Calculations on the neutral point defect V(Se) (site 5 of 5) in trigonal MoW3S3Se5 (space group #156) (36-atom cell, from the pure elements) with SevenNet-0+D3(BJ) (machine-learned potential) yield a defect formation enthalpy ΔH_f of 3.3 eV. With GGA-PBE, we obtain for Cu substituting for Ti in Hf2ZrTiO8 (space group I-4) (1 in 4) an energy of substitution of 10.2 eV. Calculations on the neutral point defect V(O) (site 2 of 3) in BIBO (BiB3O6) (30-atom cell) with HSE06@PBE yield a computed largest E_g near the Fermi energy of 3.929 eV and a computed HOMO-LUMO gap of 3.929 eV. As measured, undoped BiB3O6 (C2) has a band gap of 4.55 eV (single crystal). Calculations on the point defect Si(Al) (next to 5 Al and 6 Cu) in η2-CuAl (1 in 15) with PET-OMat-S (machine-learned potential) yield an energy of substitution of 0.7 eV. Calculations on the B2 AlRu (110) surface (space group #221) (8.4 Å film) with WC (remark: doubtful: it includes the strain energy of another functional's geometry) yield a surface energy per unit area of 2.5 J/m^2. With HSE06, we obtain for the orthorhombic SiSn (100) surface (space group #51) (12.4 Å film, hydrogen-capped) an electron affinity of 3.4 eV. Calculations on the tetragonal AuZr2 (101) surface (space group #139) (9.4 Å film) with GGA-PBEsol yield a nearest-neighbor distance averaged over all atoms of 2.932 Å, a distance between the top and bottom atomic planes of the slab of 8.020 Å and a minimum interatomic distance of 2.918 Å. Calculations on the (10-10) surface of 1T-NiTe2 (space group P-3m1) (10.0 Å film) with GGA-PBE yield a surface energy per unit area of 0.4 J/m^2. With vdW-DF2, we obtain for the rhombohedral MnCdTe2 (11-20) surface (space group #160) (9.2 Å film) (remark: not the ground state) an ionization energy of 4.8 eV. Calculations on a two-dimensional (2D) nanosheet of rhombohedral CdCl2 (space group #166) (4 layers) with PBE+D3(BJ) yield a nearest-neighbor distance averaged over all atoms of 2.649 Å, a vertical height h between the lowest and highest atoms of 20.53 Å and a mean spacing of neighbouring layers of 5.874 Å. Calculations on the bcc Au (110) surface (6.9 Å film) with LDA (remark: doubtful: it includes the strain energy of another functional's geometry) yield a surface energy per unit area of 1.2 J/m^2. Measurements on Au (Fm-3m) find a mean surface energy of 1.39 J/m² (at melting point). With HSE06, we obtain for the (100) surface of RhCuF8 (space group Imm2) (9.3 Å film) a maximum local spin moment of 1.838 μB. With GGA-PBE, we obtain for Au substituting for Ag (site 1 of 2) in Ag3Cu3Sn2 (space group Pmm2) (8.33% Au) an a of 4.555 Å, a unit-cell parameter b of 5.898 Å, a lattice constant c of 5.117 Å, an average of the 12 shortest interatomic distances from the doping site of 2.920 Å and a lattice volume change on a per-atom basis of 0.135 %. With MS2, we obtain for the (001) surface of rock-salt ScBi (space group Fm-3m) (14.9 Å film) (remark: doubtful: it includes the strain energy of another functional's geometry) a surface energy per unit area of 0.6 J/m^2. Calculations on a neutral Ta vacancy in TaMoSSe3 (space group P3m1) (24-atom cell, from the pure elements) with LDA (remark: doubtful: it includes the strain energy of another functional's geometry) yield a defect formation enthalpy ΔH_f of 4.0 eV. Calculations on the point defect Sb(Te) in rhombohedral SnGeSeTe (space group #160) (1 in 7) with MACE-MPA-0 (machine-learned potential) yield an energy of substitution of 0.7 eV. Calculations on the cubic BN (110) surface (space group #216) (5.1 Å film) with GGA-PBEsol yield an electron affinity of 4.0 eV. Measurements on BN (cubic, F-43m) find an electron affinity of -0.3 eV. Calculations on a sheet of AlCl3 (space group C2/m) (1 layer) with HSE06@PBE yield an ionization energy of 8.9 eV. Calculations on the orthorhombic InSc4N5 (010) surface (space group #71) (9.0 Å film) with r²SCAN yield a surface energy per unit area of 1.2 J/m^2. Calculations on the neutral point defect V(Zn) in cubic ZnRbF3 (35-atom cell, from the pure elements) with MACE-MPA-0 (machine-learned potential) yield a defect formation enthalpy ΔH_f of 6.1 eV. Calculations on the (010) surface of TiNbSi4 (space group Amm2) (3.5 Å film) with GGA-PBEsol yield an electron work function of 4.7 eV. With HSE03, we obtain for a neutral Ga vacancy (site 3 of 6) in Ga6P5As (space group Cm) (36-atom cell) (remark: doubtful) a total spin magnetic moment of the cell of 1 μB. With GGA-PBE, we obtain for the corundum-type In2O3 (10-11) surface (space group #167) (9.2 Å film) an ionization energy of 6.6 eV. As measured, In2O3 (Ia-3) has an ionisation energy of 8.15 eV. With GGA-PBEsol, we obtain for the point defect Sn(Mo) in hexagonal MoVN2 (space group #187) (1 in 8) (remark: doubtful: the average over energy may be far from the value at the Fermi level itself, and can even change the other way) a DOS within ~0.4 eV of E_F of 0.485 states/eV per atom.